First-principles data

Calculations on alpha-Fe2O3 (space group R-3c) (+3% biaxial strain in the (0001) plane) with GGA-PBE (remark: doubtful: the run may have ended in a false, metastable or unconverged electronic or spin state) yield a hole mass (harmonic mean over directions) of 1.175 m_e and a largest spin moment on one atom of 3.667 μB. As measured, unstrained Fe2O3 (R-3c) has an ordered moment of 4.22 μB (powder, for Fe, neutron diffraction).
With GGA-PBEsol, we obtain for In$_{2}$Ga$_{5}$P$_{7}$ (space group R3m) ([1-100] axis strained uniaxially by +4.5%) a hole mass (harmonic mean over directions) of 0.202 m_e, an energy relative to the unstrained cell of 15.15 meV/atom and a uniaxial stress, positive in tension of 5.047 GPa.
Calculations on Pb$_{2}$HfTiO$_{6}$ (space group P4/mmm) with GGA-PBE (remark: doubtful) yield a hole mass (harmonic mean over directions) of 0.448 m_e.
With r²SCAN, we obtain for Pb6OSe5 (space group C2/m) a hole mass (harmonic mean over directions) of 0.179 m_e.
Calculations on GeS (space group Pnma) (in the GeSe lattice) with rVV10 yield a hole mass (harmonic mean over directions) of 3.368 m_e, a shear modulus (Hill average) of 9.83 GPa, a Young's modulus (Hill average) of 23.09 GPa and a Poisson's ratio (Hill average) of 0.174. Measurements on unstrained GeS (orthorhombic layered, Pnma) find a hole mass of 2.44 m_e (along c, 77 K, ARPES).
With GGA-PBEsol, we obtain for InGa$_{3}$Al$_{2}$N$_{6}$ (space group Pm) (remark: doubtful) a hole mass (harmonic mean over directions) of 0.507 m_e.
With GGA-PBEsol, we obtain for HfZrGe$_{2}$O$_{8}$ (space group I-4) ((001) plane strained biaxially by +1.6%, remaining dimensions unchanged) (remark: doubtful) a hole mass (harmonic mean over directions) of 4.938 m_e.
With PBE+D3, we obtain for ZnSiN$_{2}$ (space group R3m) a hole mass (harmonic mean over directions) of 0.622 m_e.
Calculations on tetragonal perovskite BaTiO$_{3}$ (in the PbTiO$_{3}$ lattice) with GGA-PBE (remark: doubtful: it relaxed to a cell whose proportions differ from the given one's by over 8%) yield a hole mass (harmonic mean over directions) of 1.411 m_e.
With GGA-PBE, we obtain for Hf$_{2}$GeSiO$_{8}$ (space group I-4) (remark: doubtful) a hole mass (harmonic mean over directions) of 1.436 m_e.
Calculations on HfZr$_{2}$SiO$_{8}$ (space group I-4) (P = 5 GPa) with GGA-PBE yield a hole mass (harmonic mean over directions) of 2.121 m_e.
With DFT-LDA, we obtain for sulvanite Cu$_{3}$NbS$_{4}$ ([001] axis strained uniaxially by +2%) a hole mass (harmonic mean over directions) of 0.743 m_e, an energy relative to the unstrained cell of 2.504 meV/atom and a uniaxial stress, positive in tension of 2.048 GPa.
Calculations on Lu$_{2}$InGaO$_{6}$ (space group P-3m1) (in the Sc$_{2}$InGaO$_{6}$ lattice) with GGA-PBEsol yield a hole mass (harmonic mean over directions) of 0.688 m_e.
With LDA+U, we obtain for LaCo$_{3}$B$_{4}$O$_{12}$ (space group R32) (remark: doubtful) a hole mass (harmonic mean over directions) of 3.492 m_e.
With r²SCAN, we obtain for LaTiNO$_{2}$ (space group I2$_{1}$2$_{1}$2$_{1}$) (remark: doubtful) a hole mass (harmonic mean over directions) of 0.929 m_e.
Calculations on Mg4S3Te (space group Pm) (+0.75% uniaxial strain along [010]) with SCAN yield a hole mass (harmonic mean over directions) of 0.699 m_e.
With RPBE, we obtain for CaSO$_{4}$ (space group F-43m) (+2% axial strain along [111] at fixed cross-section) (remark: doubtful) a hole mass (harmonic mean over directions) of 4.178 m_e.
With DFT-LDA, we obtain for an atomically thin sheet of ZrSSe a hole mass (harmonic mean over directions) of 0.180 m_e.
With WC, we obtain for ordered Sn$_{0.0625}$Ge$_{0.0625}$Si$_{0.875}$ (space group P-42m) (remark: doubtful: the gap is so narrow that the bands may be inverted) a hole mass (harmonic mean over directions) of 0.224 m_e.
Calculations on TiO$_{2}$ (space group Pnma) (under +2.25% shear between [100] and [010]) with r²SCAN yield a hole mass (harmonic mean over directions) of 2.881 m_e, an energy relative to the unstrained cell of 0.743 meV/atom and a shear stress of 0.554 GPa. Measurements on unstrained TiO2 (anatase, I41/amd) find a hole mass of 0.8 m_e (298 K).
With DFT-LDA, we obtain for AsI$_{3}$ (space group R-3) a hole mass (harmonic mean over directions) of 0.806 m_e.
Calculations on half-Heusler TaFeSb ((001) plane strained biaxially by +1%, remaining dimensions unchanged) with GGA-PBEsol yield a hole mass (harmonic mean over directions) of 0.967 m_e, an energy relative to the unstrained cell of 4.699 meV/atom and a mean in-plane stress, positive in tension of 4.433 GPa.
Calculations on Sr$_{2}$CaTi$_{2}$O$_{7}$ (space group I4mm) (under +0.75% shear between [001] and [110]) with GGA-PBE (remark: doubtful: the cells may differ in a second way, such as a distortion that only some of them made, so their differences needn't come from the stated change) yield a hole mass (harmonic mean over directions) of 1.374 m_e, an energy relative to the unstrained cell of -0.465 meV/atom and a shear stress of 0.158 GPa.
Calculations on InGa$_{2}$Al$_{3}$P$_{6}$ (space group Pm) with GGA-PBEsol yield a hole mass (harmonic mean over directions) of 0.307 m_e.